Computed values

HSE06 run on hafnium(IV) selenite (space group No. 14) finished: computed E_g = 5.8 eV
HSE06 run on Cs₂CaScI₆ (cesium calcium scandium iodide) (space group No. 187) finished: computed E_g = 1.3 eV
DD-r2SCANH with spin-orbit coupling run on Ruddlesden-Popper Ba2PbO4 (space group I4/mmm) finished: computed E_g = 3.1 eV; vs expt.: band gap 1.7 eV (tetragonal, powder)
r2SCAN+rVV10 run on Hf₄TaNb₃O₁₈ (hafnium tantalum niobium oxide) (space group No. 1), non-spin-polarized finished: computed E_g = 2.6 eV
HSE06 run on PmLuO3 (space group Cm) (remark: 4f levels left out) finished: computed E_g = 5.0 eV
r2SCAN run on Ba₂CdO₃ (barium cadmium oxide) (space group No. 62) finished: computed E_g = 2.5 eV
HSE06 run on LuSF (space group No. 129) finished: computed E_g = 2.3 eV
r2SCAN run on K₂NbH₆ (potassium niobium hydride) (space group No. 189) finished: computed E_g = 0.3 eV